Calculated properties

AlB2-type TaB2 (space group P6/mmm) by WC -> computed band gap 0.00 eV [measured: band gap = 0 eV (metallic, no gap)]
In4GaScN6 (space group Cm) by GFN1-xTB (tight binding) (remark: without LO-TO splitting) -> maximum zone-center phonon frequency (no LO-TO splitting) 565 cm-1
zinc-blende GaAs (space group F$\bar{4}$3m) by r2SCAN meta-GGA -> ν$_H$ 0.238, empirical Vickers hardness estimate 7.101 GPa, longitudinal sound velocity v$_l$ (polycrystalline) 5.109 km/s, polycrystalline transverse sound velocity 2.994 km/s, Debye temperature from elastic constants 348.1 K [measured: Poisson's ratio = 0.244 (isotropic average of measured elastic constants), Knoop hardness = 7.5 GPa, longitudinal speed of sound = 5.2 km/s (cubic), transverse speed of sound = 3.35 km/s (single crystal, 300 K, piezoelectrically active shear mode), Debye temperature = 355 K (zincblende)]
CoCu (space group Cmmm), at 5 GPa by DFT-LDA -> density of states within about 0.2 eV of the Fermi energy 0.975 states/eV per atom, average Fermi velocity 3.353 10⁵ m/s, spin polarisation in the vicinity of the Fermi level -67.42 %, largest on-site spin moment 1.610 μB
TaCrN2 (space group P3m1), on the lattice of TaNbN2 by DFT-LDA -> total magnetic moment per atom 0.43 μ_B/atom
Zn$_3$S$_2$Se (space group P3m1) by DFT (PBEsol) -> hole effective mass (harmonic mean over directions) 0.306 m_0
SnSiGe2 (space group R3m), +1.6% uniaxial strain along [0001], other dimensions held by DFT (PBE) -> density of states within about 0.2 eV of the Fermi energy 0.068 states/eV per atom
CuAu-ordered GaAs$_{0.5}$Sb$_{0.5}$ (space group P$\bar{4}$m2), biaxial ε$_∥$ = -2.4%, (001) plane by DFT-LDA -> cell volume per atom 24.2 Å³ per atom
Pb2BiTaO6 (space group R-3) by r2SCAN meta-GGA -> computed band gap 2.25 eV
ZrSn$_3$S$_8$ (space group P$\bar{3}$m1) by DFT-LDA -> average electron effective mass 0.51 m_0
MgZnIn4O8 (space group F-43m) by DFT (PBE) (remark: doubtful) -> hole effective mass (harmonic mean over directions) 1.681 m_0
YCr$_5$Fe$_7$ (space group Imm2) by DFT (PBE) -> formation energy from the elements 0.02 eV/atom
WC (space group P6$_3$mc) by PW91 -> density of states within about 0.2 eV of the Fermi energy 0.252 states/eV per atom, average Fermi velocity 3.360 10⁵ m/s
ordered Sc$_{0.5}$Al$_{0.5}$N (space group P3m1), lattice parameters set to GaAlN$_2$ values by GW (G₀W₀@PBE) -> computed E$_g$ (direct) 4.351 eV
MoSn2S6 (space group C2/m), -2% uniaxial strain along [100] by optB88-vdW -> total magnetic moment per atom 0.08 μ_B/atom
SnHfO4 (space group Cmmm) by DFT-LDA -> cell volume per atom 12.2 Å³ per atom
MgCd2Zn2Te5 (space group R3m) by PBE+D3(BJ) -> computed E$_g$ (direct) 0.781 eV
Lu$_2$Pb$_2$O$_7$ (space group C2/m) by r2SCAN+rVV10 -> average electron effective mass 0.34 m_0
h-BN (space group P63/mmc), +0.5% biaxial strain in the (0001) plane by r2SCAN+rVV10 -> cell length a 2.514 Å, unit-cell parameter c 6.538 Å, density 2.303 g/cm³, average nearest-neighbor distance ⟨d$_{NN}$⟩ 1.451 Å, minimum distance from B to its nearest neighbors 1.451 Å, maximum distance from B to its first-shell neighbors 1.451 Å [measured: unstrained BN (h-BN, P63/mmc): a = 2.504, c = 6.66 Å (298 K, X-ray structural analysis); unstrained BN (hexagonal, P63/mmc): density = 2.27 g/cm³ (theoretical density)]
CdSnSe$_2$ (space group P$\bar{4}$m2) by DFT (PBE) -> computed E$_g$ (direct) 0.750 eV
Bi2Te2Se, sheet, on the lattice of Bi2Te2S by PBE+D3 (remark: doubtful) -> CBM depth below vacuum 4.28 eV
Mg$_2$TlAlCl$_8$ (space group Cmmm) by HSE06@PBE -> computed band gap 4.35 eV
CuInW2O8 (space group C2/c), +2.4% biaxial strain in the (100) plane by DFT (PBEsol) -> cell volume per atom 11.8 Å³ per atom [measured: unstrained CuInW2O8 (C2/c): volume = 11.68 Å³/atom (diffraction)]
RuCo$_2$NiSi$_8$ (space group P2/m), biaxial ε$_∥$ = -3.6%, (100) plane by DFT (PBE) -> density of states within about 0.4 eV of the Fermi energy 0.354 states/eV per atom, strain energy 24.06 meV per atom, ⟨σ$_∥$⟩ (tension positive) -7.218 GPa